r2SCAN predicts that triclinic AuHf₁₅O₃₂ in P1, triclinic has a V/N of 12 Å³/atom.
r²SCAN+rVV10 predicts that LiTlAgInS4 in I-4 has a V/N of 24 Å³/atom.
r²SCAN+rVV10 predicts that trigonal K₃SbO in P3m1, trigonal has a V/N of 32 Å³/atom.
HSE06+D3 predicts that orthorhombic SiB₂CP₂ in Cmc2₁, orthorhombic has a V/N of 11 Å³/atom.
r²SCAN+rVV10 gives trigonal Hg₄Cd₃₀Te in P3, trigonal a V/N of 23 Å³/atom.
r2SCAN predicts that rhombohedral CsZr₃CoAs₂S₂ in R3̄m, rhombohedral has a V/N of 21 Å³/atom.
r²SCAN+D4 predicts that orthorhombic BiCu₂SbS₄ in Pmn2₁, orthorhombic has a V/N of 21 Å³/atom.
r2SCAN gives tetragonal Mg₂PtAu in P4/mmm, tetragonal a V/N of 16 Å³/atom.
r2SCAN predicts that Ti2Co3Ga in P-3m1 has a V/N of 13 Å³/atom.
r2SCAN gives tetragonal AlIr₂O₆ in P4₂/mnm, tetragonal a V/N of 10 Å³/atom.
HSE06 gives monoclinic Sr₂ZnO₃ in C2/c, monoclinic a V/N of 15 Å³/atom.
HSE06 predicts that chalcopyrite AgAlS₂ has a V/N of 21 Å³/atom. Experiment gives it a volume of 20.80 Å³/atom (diffraction).
r2SCAN predicts that wurtzite AlSb has a V/N of 29 Å³/atom. In the lab, AlSb (F-43m) shows a volume of 28.86 Å³/atom (diffraction).
r2SCAN gives tetragonal Be₂SnSiAs₄ in I4̄, tetragonal a V/N of 21 Å³/atom.
r2SCAN predicts that InAlO3 in R32 has a V/N of 11 Å³/atom.
r²SCAN+U gives monoclinic Mg₃Mo₇O₂₄ in Pc, monoclinic a V/N of 17 Å³/atom.
r2SCAN predicts that tetragonal ZnGa₂GeAs₄ in I4̄2m, tetragonal has a V/N of 23 Å³/atom.
r2SCAN predicts that orthorhombic MgMnN₂ in Pnma, orthorhombic has a V/N of 11 Å³/atom.
r2SCAN predicts that cubic YMgNi₄ in F4̄3m, cubic has a V/N of 14 Å³/atom.
r2SCAN predicts that MoAs in P-6m2 has a V/N of 16 Å³/atom.
r²SCAN+rVV10 gives monoclinic Ca₁₅Mg₆Sb₄As₂S₁₂ in C2/m, monoclinic a V/N of 24 Å³/atom.
r2SCAN gives tetragonal Bi₁₄RuO₂₄ in I4̄, tetragonal a V/N of 17 Å³/atom.
r2SCAN predicts that Ca2Zr4C3O3 in P21/m has a V/N of 13 Å³/atom.
r²SCAN+rVV10 gives rhombohedral YGaF₆ in R3̄, rhombohedral a V/N of 14 Å³/atom.
r2SCAN predicts that trigonal LiYTe₂ in P3̄m1, trigonal has a V/N of 29 Å³/atom.
HSEsol predicts that monoclinic GdCu₈Mg₃Si₄PTe₃Se₁₂ in Pm, monoclinic has a V/N of 23 Å³/atom.
r²SCAN+rVV10 predicts that tetragonal Pb₂Sc₅Zr₂N₆ in I4/mmm, tetragonal has a V/N of 15 Å³/atom.
PBEsol predicts that monoclinic La₂O₂(O₂) in C2/m, monoclinic has a V/N of 16 Å³/atom.
r²SCAN+rVV10 predicts that rhombohedral Li₃BiO₃ in R3̄, rhombohedral has a V/N of 13 Å³/atom. Experimentally, Li3BiO3 (P-1) has a volume of 12.51 Å³/atom (diffraction).
r2SCAN gives cubic Tb₃ScS₆ in Ia3̄, cubic a V/N of 25 Å³/atom.
HSEsol predicts that tetragonal Ba₄Lu₃HO₇Br₂ in I4mm, tetragonal has a V/N of 19 Å³/atom.
r²SCAN+U predicts that rhombohedral Mn₃In₃TiSbO₁₂ in R3, rhombohedral has a V/N of 12 Å³/atom.